- zirconium germanate [Cmmm, no. 65], under 6 GPa: HSE06 average volume per atom 10.8 Å³ per atom; vs experiment: ZrGeO4 (I41/a) at ambient pressure: volume 10.41 Å³/atom (diffraction)
- SrS2 [C2/c], on the lattice of CaS2: r2SCAN average nearest-neighbor distance ⟨d_NN⟩ 2.360 angstrom, avg. NN distance at the Sr site (8 neighbors) 2.922 angstrom
- HfPd [P4/nmm, no. 129]: MACE-MPA-0 (machine-learned potential) formation energy per atom -0.68 eV/atom; vs experiment: HfPd (Cmcm): formation enthalpy -134.8 kJ/mol (high-temperature mixing calorimetry at 1400 K)
- moissanite-6H (silicon carbide), +1% equibiaxial strain in (11-20): HSE06 computed lowest direct band-gap energy E_dir 4.069 eV; vs experiment: unstrained SiC (3C, F-43m): smallest direct gap 6.0 eV (298 K)
- PtS2Cl2 [C2/m, no. 12], under uniaxial strain of +0.8% in the [010] direction: vdW-DF3-opt2 average volume per atom 20.6 Å³ per atom
- Sn2CAs4 [Aea2]: PBEsol average volume per atom 26.9 Å³ per atom
- tungsten pentafluoride [C2/c, no. 15]: optB88-vdW (remark: without LO-TO splitting) maximum zone-center phonon frequency (no LO-TO splitting) 708 cm⁻¹; vs experiment: WF5 (C2/m): highest zone-centre phonon 751 cm⁻¹ (powder, 295 K, ATR infrared spectroscopy)
- SnCl3 [C2/m], at 4 GPa: PET-OMAD-S+D3(BJ) (machine-learned potential) (remark: doubtful: the cells may differ in a second way, such as a distortion that only some of them made, so their differences needn't come from the stated change; without LO-TO splitting) maximum zone-center phonon frequency (no LO-TO splitting) 380 cm⁻¹
- NaMgSb [F-43m, no. 216]: PBEsol m_e* 0.09 mₑ
- Mg2Ni3Si Laves phase: mBEEF average volume per atom 12.8 Å³ per atom
- barium metatantalate [P-31m, no. 162]: PBEsol formation energy per atom -3.09 eV/atom
- La2BiSb2 [Immm, no. 71]: r2SCAN minimum optical phonon frequency ω_min at the Γ point (imaginary modes negative) 57.91 cm⁻¹